Simulation summary

compound & symmetry & system & method & remark & result & observed \\
\hline
Sr₂MnSnO₆ & I4/m, tetragonal & -2.4% biaxial strain in the (001) plane & PBEsol+SOC & - & largest single-site spin moment (m_max) 2.648 μ_B; maximum absolute local orbital moment 0.027 μ_B & - \\
CdV2O4 & Fd-3m & - & r²SCAN+rVV10 & not the ground state & largest single-site spin moment (m_max) 1.657 μ_B & CdV2O4 (I41/amd): ordered moment 1.19 μB (powder, for V) \\
TiV₂MoO₆ & R3, rhombohedral & +2.4% biaxial strain in the (11-20) plane, other dimensions held & MS-B86bl & - & largest single-site spin moment (m_max) 2.089 μ_B & - \\
ordered NaVBr₂.₅Cl₀.₅ & Amm2, orthorhombic & - & GGA-PBEsol & not the ground state; doubtful: two programs disagree under PBEsol & largest single-site spin moment (m_max) 2.502 μ_B & - \\
CaMnSn & P4/nmm, tetragonal & - & HSE & - & largest single-site spin moment (m_max) 4.536 μ_B & - \\
NiY₂SiO₆ & R3̄, rhombohedral & - & TASK & - & largest single-site spin moment (m_max) 1.720 μ_B & - \\
NiGa₂S₄ & C2/m, monoclinic & - & rVV10+SOC & - & largest single-site spin moment (m_max) 1.169 μ_B; maximum absolute local orbital moment 0.094 μ_B & - \\
NaCoF₆ & R3̄, rhombohedral & on the lattice of NaIrF6 & r²SCAN & doubtful: two programs disagree under PBEsol & largest single-site spin moment (m_max) 1.410 μ_B & - \\
VSe₂ & R3m, rhombohedral & at 2 GPa & HSE06+D3(BJ) & - & largest single-site spin moment (m_max) 1.141 μ_B & - \\
Ce6Ga2ON & Fm-3m & - & MS-PBEl & - & largest single-site spin moment (m_max) 0.625 μ_B & - \\
Ca₂AlCoO₅ & P1, triclinic & - & r²SCAN & not the ground state & largest single-site spin moment (m_max) 2.808 μ_B; mixing energy relative to Ca₂Al₂O₅ and Ca₂Co₂O₅ in the Ima2 structure 13.21 meV/atom & - \\
BaSrLaRuO₆ & R3, rhombohedral & +3% uniaxial strain along [11-20] & GGA-PBEsol & not the ground state & largest single-site spin moment (m_max) 1.668 μ_B; E(ε) − E(0) 4.700 meV/atom; uniaxial stress σ (positive in tension) 3.566 GPa & - \\
La₂Co₂O₃S₂ & I4/mmm, tetragonal & - & HSE & not the ground state & largest single-site spin moment (m_max) 2.606 μ_B & - \\
OsHBr₆ & C2/m, monoclinic & at 2 GPa & mBEEF & - & largest single-site spin moment (m_max) 1.721 μ_B & - \\
PdNiBr6 & R-3 & - & revTPSS & not the ground state & largest single-site spin moment (m_max) 1.253 μ_B & - \\
KSc2FeO6 & R-3 & - & TPSSh & - & largest single-site spin moment (m_max) 2.483 μ_B & - \\